Calculated properties

At the r2SCAN meta-GGA level, InAu2Bi (P-1) shows a ρ of 12.38 g/cc and an average nearest-neighbor distance of 2.829 Å.
According to r2SCAN meta-GGA, Ta2Nb4As3N3 (No. 8) has a ρ of 9.792 g/cc, an average nearest-neighbor distance of 2.354 Å, an a-axis lattice constant of 11.79 Å, a length of lattice vector b of 3.228 Å, a unit cell dimension c of 9.234 Å and a β angle of the conventional unit cell of 105.1 °.
According to DFT (PBEsol), Y3MnAl3SiGe (No. 174) (spins alternating (10-11) planes) has a ρ of 4.899 g/cc and an average nearest-neighbor distance of 2.715 Å.
According to r²SCAN+D3(BJ), SiS2-type BeI2 has a ρ of 4.220 g/cc, an average nearest-neighbor distance of 2.421 Å, an a-axis lattice constant of 6.028 Å, a length of lattice vector b of 11.39 Å, a unit cell dimension c of 6.026 Å and a ⟨d⟩ from the I site to its 2 NNs of 2.421 Å. In the lab, BeI2 (Ibam) shows a density of 4.325 g/cm³ (orthorhombic, 298 K) and a = 6.025, b = 11.316, c = 6.035 Å (diffraction, on the paper's own axes).